Calculated properties

1. Sc2Ge2Te5 (Cm): r²SCAN+rVV10 density 5.64 g/cm³, energy above competing phases 19 meV/atom, cohesive energy 4.04 eV/atom
2. CuAl2O4 (I41/amd): r²SCAN+U shear modulus 94 GPa, Young's modulus 245 GPa
3. Nb2SiO7 (P4/mbm): r²SCAN+rVV10 net moment 0.0 μB per atom
4. Y2FeRuC2 (Pmmm): r²SCAN density 6.13 g/cm³, energy above competing phases 86 meV/atom, cohesive energy 6.02 eV/atom, states at Fermi level 0.49 per eV per atom
5. LaVP2 (P4/nmm): r²SCAN+rVV10 net moment 0.0 μB per atom
6. Zr3Rh2In3 (P-62m), (11-20) surface: r²SCAN surface energy 1.6 J/m²
7. Fe11O16 (Pm): HSE calculated band gap 0.7 eV
8. Ti2B (I4/mcm): r²SCAN shear modulus 98.8 GPa, Young's modulus 247 GPa
9. Al2CO (I-42d): r²SCAN net moment 0.0 μB per atom
10. GeSeS (P21/c): r²SCAN+rVV10 density 3.75 g/cm³, cohesive energy 3.62 eV/atom [lab value: GeSeS (β): density = 3.6 g/cm³ (phase obtained by shock compression)]
11. MgTe (R3m): r²SCAN+rVV10 shear modulus 14 GPa, Young's modulus 37 GPa
12. CoSO4 (Cmcm): r²SCAN+U volume 11 Å³ per atom [lab value: CoSO4 (Pnma): volume = 11.45 Å³/atom (diffraction)]
13. CsMnSe2 (I-42d): r²SCAN largest atomic moment 3.84 μB, magnetisation 0.36 T, size of the spin polarisation at Fermi level 100 %, lead of parallel spins over the best other order 20.2 meV per magnetic atom
14. Co4Ni8Zn3Ga (P4/mmm): r²SCAN largest atomic moment 1.99 μB, magnetisation 0.65 T, size of the spin polarisation at Fermi level 38 %, lead of parallel spins over the best other order 78 meV per magnetic atom
15. TaMo4C (I4/mmm), compare: mixture: BEEF-vdW formation energy in BEEF-vdW -0.202 eV per atom, spread of the formation energy over BEEF-vdW's ensemble 0.067 eV per atom, spread of the energy above the mixture of its competing phases 4 meV per atom, share of the ensemble in which it lies below the mixture of its competing phases 93 %
16. GaHfSbO6 (Pna21), no spin: r²SCAN+rVV10 density 8.02 g/cm³, cohesive energy 5.80 eV/atom
17. CuAuTa2Se5 (Cmcm): r²SCAN+rVV10 volume 23 Å³ per atom
18. Cd2Au2S3 (F222): r²SCAN energy of formation -0.4 eV per atom
19. Hf4CrC3P2 (P-3m1): r²SCAN shear modulus 144 GPa, Young's modulus 345 GPa
20. Cr6Ga3CN2 (P63/mcm): r²SCAN volume 12 Å³ per atom
21. Sc3SiB4 (P-6m2), (11-20) surface: r²SCAN surface energy 2.1 J/m²
22. Cu2RuWO6 (P-1): r²SCAN largest atomic moment 0.59 μB, magnetisation 0.00 T, lead of parallel spins over the best other order -8 meV per magnetic atom
23. SrRuO3 (Pnma): r²SCAN+DMFT at 600 K magnetic ions' share of the states at the poorer edge of the gap by DMFT, taken as 0 if there is no gap or a wide band sets it 0.00 %
24. PdIn2GeTe5 (P3m1): r²SCAN+rVV10 volume 27 Å³ per atom
25. ZnBe2S3 (I-4): r²SCAN+rVV10 density 3.13 g/cm³, energy above competing phases 19 meV/atom, cohesive energy 4.24 eV/atom
26. ZnInHfN3 (R-3m): r²SCAN density 7.70 g/cm³, energy above competing phases 114 meV/atom, cohesive energy 4.80 eV/atom
27. Ta3Ir3Bi2 (Amm2): r²SCAN+rVV10 density 15.50 g/cm³, energy above competing phases 200 meV/atom, cohesive energy 6.90 eV/atom, states at Fermi level 0.78 per eV per atom
28. Fe3Pd (Fm-3m): r²SCAN shear modulus 68 GPa, Young's modulus 180 GPa
29. GeSbSe (P-3m1), start: HSE06: G0W0 from HSE06 with spin-orbit coupling margin of the class by G0W0 0.03 eV, inversion energy by G0W0 (negative if inverted) 0.03 eV
30. AlTiMo3N6 (P6322), (0001) slab: GGA-PBEsol work function 3.5 eV
31. CaAgCoF6 (Pca21): r²SCAN+U energy of formation -2.6 eV per atom
32. LiSc5P4S2 (R-3m), (0001) slab: r²SCAN surface energy 0.5 J/m²